Benchmark for double perovskite Ba2YMoO6

Lattice constant a: expt.: 8.392 Å (297.8 K, neutron powder diffraction) | calculated: DFT (r2SCAN) 8.391 Å